Simulation summary

Task: estimate the r2SCAN result for SrMnAsH (space group P4/nmm, #129).
Answer: largest atom-resolved magnetic moment 3.92 μ_B, magnetization 0.00 T and FM stabilisation energy against the most favourable competing order -474 meV per magnetic atom

Task: estimate the HSE06 result for manganese disulphide (MnS₂) (space group Pnnm, #58).
Answer: bandgap calculated with the HSE06 hybrid functional 0.97 eV
Experimentally, MnS2 (Pa-3) has a band gap of 2.0 eV (approximate value quoted from Zhou et al.).

Q: What does PBE+U give for chromic arsenate (CrAsO₄) (space group I4₁md, #109)?
A: The largest atom-resolved magnetic moment is 2.36 μ_B, the magnetization is 0.00 T and the FM stabilisation energy against the most favourable competing order is -8 meV per magnetic atom.

Task: estimate the r2SCAN result for GdScGe (space group Pnma).
Answer: calculated density 6.48 g/cm³, ΔE vs. competing phases -69 meV atom⁻¹, energy of cohesion 4.84 eV atom⁻¹ and electronic DOS g(EF) 0.34 per eV per atom

Task: estimate the PBE result for YB₂C₂ (space group P4/mbm, #127).
Answer: volume per atom 10.2 Å³/atom

Q: What does r2SCAN give for Cr₅Se₇Cl (space group R3m, #160)?
A: The total magnetic moment per atom is 1.15 Bohr magnetons per atom.

Q: What does r²SCAN+rVV10 give for HgNb₂S₄ (space group R3̄m, #166)?
A: The total magnetic moment per atom is 0.17 Bohr magnetons per atom.

Task: estimate the PBE result for Nb3Ni3Si2B (space group P-62m).
Answer: volume per atom 12.9 Å³/atom

Q: What does HSE06 give for ZrSnSe3 (space group P3m1)?
A: The computed smallest direct gap is 0.86 eV and the computed Eg (with SOC) is 0.10 eV.
In the lab, ZrSnSe3 (orthorhombic needle-like phase, Pnma) shows a band gap of 1.07 eV (powder, diffuse reflectance).

Task: estimate the r²SCAN+rVV10 result for KH₃PO₄Cl (space group P3, #143).
Answer: total magnetic moment per atom 0.00 Bohr magnetons per atom

Task: estimate the r2SCAN result for K2Ge2O5 (space group P-43m).
Answer: total magnetic moment per atom 0.00 Bohr magnetons per atom

Q: What does r2SCAN give for LiTa(BO₃)₂ (space group R3̄, #148)?
A: The volume per atom is 9.8 Å³/atom.

Task: estimate the r²SCAN+rVV10 result for CaMn2N2 (space group I4/mmm).
Answer: volume per atom 12.4 Å³/atom

Task: estimate the r2SCAN result for CoRhSi₂ (space group P2₁, #4).
Answer: formation energy from the elements -0.59 eV atom⁻¹

Task: estimate the r2SCAN result for LaPt₄Si (space group Cmmm, #65).
Answer: volume per atom 18.0 Å³/atom

Q: What does r²SCAN+rVV10 give for Tl₂Pb₆Sb₄Te₇ (space group R3̄m, #166) (NSP calculation)?
A: The volume per atom is 33.3 Å³/atom.